Within HSE06@PBE, MgNaAs (P4/nmm) is found to have a calculated band gap of 1.74 eV. Within HSE06 hybrid DFT, AlBAs2 (R3m) (+1.6% biaxial strain in the (0001) plane) is found to have a calculated band gap of 1.18 eV. AuLi₃ (Fm3̄m) ([001] axis strained by +3%, remaining dimensions unchanged) was studied in DFT-LDA, where its calculated band gap equals 0.00 eV. cubic K3Bi (Fm-3m) (at 1 GPa) was studied in DFT (PBEsol), where its calculated band gap equals 0.46 eV. Within HSE06 hybrid DFT, Nowotny–Juza ZnLiN is found to have a calculated band gap of 1.93 eV. Measurements on it find a band gap of 1.98 eV (photoacoustic spectroscopy). Within HSE06@PBE, AlAgS₂ (P3m1) (+0.75% uniaxial strain parallel to [0001]) is found to have a calculated band gap of 2.86 eV. Measurements on unstrained AlAgS2 (I-42d) find a band gap of 3.13 eV (single crystal, room-temperature gap). Within HSE06@PBE, 3R-InAgO₂ (at p = 4 GPa) is found to have a calculated band gap of 1.62 eV. In the lab, InAgO2 (R-3m) at ambient pressure shows a band gap of 2.0 eV. InBN₂ (P4̄m2) ((001) in-plane biaxial strain of -3%, no out-of-plane cell relaxation) was studied in GW (G0W0@PBE), where its calculated band gap equals 1.65 eV. Within HSE06 hybrid DFT, B1 CaTe (at p = 8 GPa) is found to have a calculated band gap of 1.68 eV. Experiment gives CaTe (Fm-3m) at ambient pressure an optical gap of 4.1 eV. ZnCdSeTe (P3m1) was studied in rSCAN, where its calculated band gap equals 0.31 eV. Cs₂ClF (P4/mmm) was studied in HSE06@PBE, where its calculated band gap equals 6.37 eV. Within HSE06@PBE, cubic BSb is found to have a calculated band gap of 1.22 eV. Within HSE06@PBE, inverse perovskite Sr₃NSb (in the Sr₃NBi lattice) is found to have a calculated band gap of 1.20 eV. When unstrained Sr3NSb (Pm-3m) is measured, the band gap is 1.15 eV (powder, diffuse reflectance). AlGaScN₃ (I4mm) ([110]–[001] shear strain: +4.5%) was studied in HSEsol, where its calculated band gap equals 1.80 eV. AlScN₂ (P3m1) was studied in HSE06 hybrid DFT, where its calculated band gap equals 4.57 eV. BN (Fmm2) ((010)-plane biaxial strain: +3%) was studied in GW (G0W0@PBEsol), where its calculated band gap equals 4.69 eV. Measurements on unstrained BN (phase not stated) find a band gap of 6.4 eV (300 K, indirect). Within HSE06 hybrid DFT, ScInGaN3 (P3m1) (+0.75% biaxial strain in the (0001) plane) is found to have a calculated band gap of 2.82 eV. hexagonal diamond Si ((0001)-plane biaxial strain: +2%) was studied in DFT (PBE), where its calculated band gap equals 0.43 eV. In the lab, unstrained Si (4-layer polytype, P63/mmc) shows a band gap of 1.2 eV (optical transmission). Cu₂AlTi (P4mm) (in the TiCoCu₂ lattice) was studied in DFT-LDA, where its calculated band gap equals 0.00 eV. Within DFT-LDA, PdIn (Pm-3m) is found to have a calculated band gap of 0.00 eV. When it is measured, the band gap is 0 eV (B2, a metal, no gap). Within vdW-DF, PbF₂ (Fm3̄m) is found to have a calculated band gap of 4.47 eV. Experimentally, PbF2 (Fm-3m) has a band gap of 5.0 eV (cubic). Within HSE06 hybrid DFT, GeSi₇ (P3m1) is found to have a calculated band gap of 0.94 eV. Al₂SrSi₂ (P3̄m1) was studied in PBE+SOC, where its calculated band gap equals 0.00 eV. Within rSCAN, Ga4SbN3 (P-43m) is found to have a calculated band gap of 0.00 eV.